Computed values

With MACE-MPA-0 (machine-learned potential), we obtain for Ba2CuB2O6 (R-3m, No. 166) a volume of 13.1 Å³ per atom. In experiments on Ba2CuB2O6 (Pnma), the volume is 14.30 Å³/atom (diffraction).

Calculations on CrSnO2 (P6_3/mmc, No. 194) (spins parallel) with HSE06 yield a density of states within about 0.4 eV of the Fermi level of 0.073 states/eV per atom, a spin polarisation near the Fermi level of 1.51 % and a largest spin moment on one atom of 2.912 μB.

Calculations on ZrAgIn (P-62m, No. 189) with N12 yield a density of states within about 0.2 eV of the Fermi level of 0.638 states/eV per atom.

With PET-OMAD-S (machine-learned potential), we obtain for InBN2 (R3m, No. 160) (remark: doubtful: the cell is unstable against strain in DFT) an elastic constant C11 of 83.43 GPa, an elastic constant C12 of 268.1 GPa, an elastic constant C13 of 110.5 GPa, an elastic constant C33 of 529.8 GPa and an elastic constant C44 of 69.13 GPa.

Calculations on BaZrSe3 (I4/mcm) with HSE06 yield a calculated band gap of 1.29 eV.

With r²SCAN, we obtain for rock-salt ScN (Fm-3m) (+1.5% biaxial strain in the (110) plane) an energy relative to the unstrained cell of 7.767 meV/atom and a mean in-plane stress, positive in tension of 7.120 GPa.

With HSE06, we obtain for Na2Se5 (C2/m) (+1.5% shear strain between [001] and [010]) a mean distance to the nearest neighbour of 2.588 Å, a shortest distance from Na to its first shell of neighbours of 3.018 Å and a longest distance from Na to its first shell of neighbours of 3.639 Å.

Calculations on CuCrTe2 (Cm, No. 8) with r²SCAN (remark: not the ground state) yield a density of states within about 0.4 eV of the Fermi level of 0.292 states/eV per atom and a largest spin moment on one atom of 3.328 μB.

With r²SCAN, we obtain for dicobalt silicide (P6_3/mmc, No. 194) a density of states within about 0.2 eV of the Fermi level of 0.752 states/eV per atom.

Calculations on germanium monoselenide (P6_3/mmc, No. 194) with LDA yield a density of states within about 0.2 eV of the Fermi level of 0.250 states/eV per atom and a mean Fermi velocity of 5.247 10⁵ m/s.

With PBE0-1/3, we obtain for LiCuSe (P6_3/mmc, No. 194) a volume of 17.0 Å³ per atom.

With MACE-MPA-0+D3(BJ) (machine-learned potential), we obtain for Kr (Im-3m) a shear modulus (Hill average) of 0.98 GPa, a Young's modulus (Hill average) of 2.58 GPa, an energy relative to the fcc structure of -2.31 meV/atom and a Poisson's ratio (Hill average) of 0.313.

With SOGGA, we obtain for TiNb2WCo2 (I4mm, No. 107) (-1.5% biaxial strain in the (001) plane) a density of states within about 0.4 eV of the Fermi level of 1.118 states/eV per atom.

With r²SCAN+D3(BJ), we obtain for C6H12S2 (P-1, No. 2) a volume of 9.9 Å³ per atom.

Calculations on pyrolusite (manganese dioxide) (+0.75% biaxial strain in the (001) plane) with HSE06 yield a calculated smallest direct gap of 1.724 eV, a largest spin moment on one atom of 2.533 μB, an energy relative to the unstrained cell of 1.540 meV/atom and a mean in-plane stress, positive in tension of 3.549 GPa. Experiment gives unstrained MnO2 (P42/mnm) an ordered moment of 2.34 μB (for Mn). Experiment gives unstrained MnO2 (β, P42/mnm) a band gap of 0.26 eV.

With AK13, we obtain for Li2MnSiSe4 (I-42m, No. 121) a net moment of 0.62 μB per atom.

With GGA-PBEsol, we obtain for RbNaCdTe2 (Cm, No. 8) an energy relative to the I-4m2 order of 7.854 meV/atom.

With GGA-PBEsol, we obtain for Sc2CuGe3 (P-6m2, No. 187) a density of states within about 0.2 eV of the Fermi level of 0.426 states/eV per atom.

With r²SCAN, we obtain for HgCdSTe (R3m, No. 160) (+1% biaxial strain in the (0001) plane) an energy relative to the unstrained cell of 1.211 meV/atom and a mean in-plane stress, positive in tension of 0.727 GPa.

Calculations on DyAgCu4 (F-43m) (on the lattice of UAgCu4) with LDA+U (remark: doubtful: the run may have ended in a false, metastable or unconverged electronic or spin state) yield a density of states within about 0.2 eV of the Fermi level of 1.151 states/eV per atom, a spin polarisation near the Fermi level of -47.13 % and a largest spin moment on one atom of 4.420 μB.

With SOGGA, we obtain for TaWMo4RuIr (Pmm2, No. 25) a calculated band gap of 0.00 eV.

With GGA-PBEsol, we obtain for SrLaCuS3 (Cmcm, No. 63) (+1.6% uniaxial strain along [010]) an energy relative to the unstrained cell of 0.846 meV/atom and a uniaxial stress, positive in tension of 0.815 GPa.

With rVV10, we obtain for C8H6N2O2S4 (P-1, No. 2) a calculated band gap of 1.03 eV.

With PBEsol0, we obtain for LiBr (Pm-3m) a calculated band gap of 4.73 eV. In experiments on LiBr (NaCl structure, Fm-3m), the band gap is 7.6 eV.

With PET-OMat-S (machine-learned potential), we obtain for RuCo2NiAl2 (P3m1, No. 156) a shear modulus (Hill average) of 81.72 GPa, a Young's modulus (Hill average) of 213.3 GPa, an elastic constant C11 of 335.3 GPa, an elastic constant C12 of 127.7 GPa, an elastic constant C13 of 87.43 GPa and an elastic constant C33 of 366.4 GPa.

With HSE06, we obtain for Mg3Cd2HgTe6 (Cm, No. 8) a lattice constant a of 17.03 Å, a lattice constant b of 4.610 Å, a lattice constant c of 10.95 Å, a density of 5.066 g/cm³, a mean distance to the nearest neighbour of 2.810 Å and a β of the conventional cell of 105.5 °.

With r²SCAN, we obtain for Ba2CuAs2 (Cmc2_1, No. 36) an energy of formation of -0.96 eV per atom.

Calculations on MnReB8 (P2/m) (on the lattice of MnFeB8) with HSE06 yield a density of states within about 0.2 eV of the Fermi level of 0.121 states/eV per atom, a spin polarisation near the Fermi level of -13.22 % and a largest spin moment on one atom of 0.699 μB.

Calculations on LiBSe2 (I-42d, No. 122) with SevenNet-l3i5 (machine-learned potential) yield a bulk modulus of 44 GPa.

Calculations on C10H12N4O5Te (P1) with HISS yield a calculated smallest direct gap of 4.213 eV.

Calculations on tungsten telluride (P6_3mc, No. 186) with r²SCAN+rVV10 yield an energy of formation of 0.12 eV per atom. In the lab, WTe2 (Pmn21) shows a formation enthalpy of -38 kJ/mol, or -0.131 eV/atom (single crystal, 298.15 K, fluorine combustion calorimetry).

Calculations on MoO2 (R3m) with vdW-DF-cx yield a bulk modulus of 102 GPa.